Calculated properties

- LiMgAlO3 (space group C2/m): HSE06 calculated min. direct gap 7.72 eV, volumetric mass density 3.51 g/cm3, energy relative to competing phases 15 meV/atom
- AcLaI2Br4 (space group Pm): HSE06 calculated min. direct gap 4.17 eV
- Pb2TeI2 (space group P-3m1): HSE06 calculated min. direct gap 1.99 eV
- ThOCl2 (space group P2_1/m): HSE06 calculated min. direct gap 5.71 eV
- AlLiCl4 (space group P2/c): r²SCAN+rVV10 calculated min. direct gap 5.46 eV
- Li2PbSe2 (space group P-3m1): HSE06 calculated min. direct gap 2.16 eV
- WTl2O4 (space group C2/m): r2SCAN calculated min. direct gap 3.84 eV
- Ti3K4S14 (space group C2/c): HSE06 calculated min. direct gap 2.18 eV
- Sb2TeSe2 (space group P3m1): rev-vdW-DF2 calculated min. direct gap 0.46 eV
- PtBa2H4 (space group P-6m2): HSE06 calculated min. direct gap 0.96 eV
- ScCsTe2 (space group P6_3/mmc): HSE06 calculated min. direct gap 2.19 eV
- AuTlTe (space group P2_13): HSE06 calculated min. direct gap 1.37 eV
- MgNaAs (space group P4/nmm): HSE06 calculated min. direct gap 1.76 eV, volumetric mass density 2.95 g/cm3, energy relative to competing phases -95 meV/atom
- SnAlCaH (space group P3m1): HSE06 calculated min. direct gap 1.65 eV
- BiCaRb (space group P4/nmm): r²SCAN+rVV10 calculated min. direct gap 1.56 eV
- LuTeCl (space group Pmmn): HSE06 calculated min. direct gap 2.15 eV
- MgTe (space group F-43m): r2SCAN calculated min. direct gap 3.09 eV; vs experimental value: band gap = 3.6 eV
- CaO (space group P6_3/mmc): HSE06 calculated min. direct gap 5.76 eV; vs experimental value: CaO (phase not stated): smallest direct gap = 6.93 eV (85 K, from exciton states)
- BiAuSbAs5P8 (space group Pnma): LDA calculated min. direct gap 0.95 eV
- TaCu2TlS4 (space group Ama2): HSE06 calculated min. direct gap 2.56 eV
- Ge4TeSe3 (space group P3m1): HSE06 calculated min. direct gap 0.29 eV
- BaCs4I6 (space group I4/mmm): HSE06 calculated min. direct gap 4.27 eV
- CsGeF3 (space group R3m): r2SCAN calculated min. direct gap 4.33 eV
- KSiBH6 (space group R3m): HSE06 calculated min. direct gap 6.13 eV
- GaLaO3 (space group Imma): r2SCAN calculated min. direct gap 4.32 eV; vs experimental value: GaLaO3 (orthorhombic perovskite, Pnma): band gap = 4.4 eV
- InRbO2 (space group R-3m): HSE06 calculated min. direct gap 3.87 eV
- TlNbWO6 (space group R3m): HSE06 calculated min. direct gap 2.10 eV
- RbAgI4O12 (space group C2): HSE06 calculated min. direct gap 2.46 eV
- ordered In0.5Al0.5S (space group I4/mcm): HSE06 calculated min. direct gap 0.61 eV
- V2O5 (space group C2/m): HSE06 calculated min. direct gap 3.97 eV; vs experimental value: V2O5 (Pmmn): smallest direct gap = 2.3 eV (powder, diffuse reflectance)
- LiHg(BF4)F2 (space group P1): HSE06 calculated min. direct gap 6.73 eV
- SnBrCl (space group Pnma): HSE06 calculated min. direct gap 3.75 eV